Computed values

compound & space group & system & theory & remark & result & lab value \\
\hline
MoTeS & P6$_3$mc, #186 & - & r2SCAN+rVV10 & - & nearest neighbours (Mo–S) 2.43 Å; nearest neighbours (Mo–Te) 2.71 Å & - \\
Cs$_3$Y(PO$_4$)$_2$ & P2$_1$, #4 & $\mathrm{Mg_{Y}}$, crystallographic site 2a located at 0.34, 0.79, 0.34 & r2SCAN with HSE06 band edges & further charges may be stable & unpaired electrons (charge 0) 1; unpaired electrons (charge -1) 0.00 & - \\
TlTmSe$_2$ (0001) & R-3m, #166 & outermost layer a half layer of Tl, subsurface Se, from the bulk band edges & HSE06 & 4f levels left out & electron affinity 2.10 eV & - \\
CdIn4As4Se & R3m & Li on Cd's site & r2SCAN+rVV10 with HSE06 band edges & - & transition level above valence band (0/-1) 0.04 eV; transition level below conduction band (0/-1) 0.39 eV & - \\
stannite-type copper cadmium tin selenide & - & $\mathrm{V_{Se}}$, at the defect's most favorable μ limit & r2SCAN with HSE06 band edges & further charges may be stable & formation energy with Fermi level at valence band top (charge 0) 1.23 eV & - \\
CdBeS$_2$ & Pna2$_1$, #33 & $\mathrm{Be_{i}}$ & r2SCAN with HSE06 band edges & - & unpaired electrons (charge +2) 0.00; unpaired electrons (charge +1) 1; unpaired electrons (charge 0) 0.00; unpaired electrons (charge -1) 1 & - \\
Hf$_2$ZrPt$_4$Sb$_4$ & I-42m, #121 & $\mathrm{H_{i}}$ & r2SCAN with HSE06 band edges & - & transition level above valence band (+1/-1) 0.98 eV; transition level below conduction band (+1/-1) 0.48 eV & - \\
delta-tungsten mononitride & - & dilute limit of Pt doping & r2SCAN & it replaces W; with a chemical potential of 0.0 eV for the replaced atom & heat of solution from its element 1.18 eV & - \\
Cu2GaBS4 & I-4 & self-trapped electron & r2SCAN & no self-trapped carrier was found & trapping energy 0.00 eV & - \\
LiNbO2 & P63/mmc & (0001) surface, ending in half a plane of Li over O, from the bulk band edges & r2SCAN & The ionisation energy lies outside the usual range, so it may be wrong & electron affinity -0.61 eV & - \\
Y$_2$MnCrO$_6$ (10-1) & P2$_1$/c, #14 & outermost layer 2 O, subsurface O, from the bulk band edges & HSE06 & - & ionization energy 5.86 eV & - \\
ordered Mg$_{0.2}$Zn$_{0.8}$O (10-10) & P3m1, #156 & outermost layer Zn$_5$O$_5$, subsurface Mg$_2$Zn$_3$O$_5$, from the bulk band edges & r2SCAN & - & electron affinity 4.71 eV & Mg0.2Zn0.8O (P63mc): electron affinity 3.7 eV (film, UPS and UV-vis Tauc gap) \\
anti-K2NiF4-type K$_4$OBr$_2$ (001) & - & outermost layer K, subsurface Br & r2SCAN+rVV10 & - & outer atoms move out from slab middle (K) -0.04 Å & - \\
Ba$_2$Sr$_3$As$_4$ & P2$_1$/c, #14 & $\mathrm{O_{As}}$, 4e site at (0.4, 0.53, 0.68), most favorable growth conditions for the defect & r2SCAN+rVV10 with HSE06 band edges & - & formation energy with Fermi level at valence band top (charge -1) 2.46 eV & - \\
Ni$_3$Sb$_4$O$_6$F$_6$ (110) & I-43m, #217 & outermost layer a half layer of Ni$_2$F$_2$, subsurface Sb, from the bulk band edges & HSE06 & - & ionization energy 6.79 eV & - \\
AgCuIn$_2$S$_4$ & I-42m, #121 & $\mathrm{N_{S}}$, at the defect's most favorable μ limit & r2SCAN with HSE06 band edges & further charges may be stable & formation energy with Fermi level at valence band top (charge 0) 3.33 eV; formation energy with Fermi level at valence band top (charge -1) 3.84 eV & - \\
Ag$_2$CdSiSe$_2$S$_2$ & C2, #5 & $\mathrm{V_{Se}}$ & HSE06 & - & transition level above valence band (+2/0) 0.65 eV; transition level below conduction band (+2/0) 1.06 eV & - \\
ordered Mg$_{0.5}$Cd$_{0.5}$Se$_{0.5}$S$_{0.5}$ (10-14) & R3m, #160 & outermost layer Cd, subsurface Se, from the bulk band edges & HSE06 & - & ionization energy 5.83 eV & - \\
CuScHfSe$_4$ & Imma, #74 & $\mathrm{Zr_{Sc}}$, at the defect's most favorable μ limit & r2SCAN with HSE06 band edges & further charges may be stable & formation energy with Fermi level at valence band top (charge +1) -0.29 eV; formation energy with Fermi level at valence band top (charge 0) 0.29 eV & - \\
Ag$_2$ZnGeTe$_4$ (110) & I-4, #82 & outermost layer Te, subsurface AgZn & r2SCAN+rVV10 & - & work function 5.60 eV & - \\
Si$_2$(CN$_2$)N$_2$ & Aea2, #41 & $\mathrm{B_{C}}$ & r2SCAN with HSE06 band edges & further charges may be stable & transition level above valence band (0/-1) 2.29 eV; transition level below conduction band (0/-1) 3.48 eV & - \\
CaLa$_2$MoO$_6$ (001) & P2$_1$/c, #14 & outermost layer O, subsurface 2 La, from the bulk band edges & r2SCAN+U & - & electron affinity 1.02 eV & - \\
KCu$_2$NbSe$_4$ & Ama2, #40 & $\mathrm{Fe_{Nb}}$ & r2SCAN+rVV10 with HSE06 band edges & - & emission width at 300 K (electron capture at charge 0) 0.26 eV & - \\
smithsonite (zinc carbonate) & - & small electron polaron & r2SCAN & - & trapping energy 0.59 eV; level below conduction band 2.72 eV; distortion energy 2.13 eV; hopping barrier 0.59 eV & - \\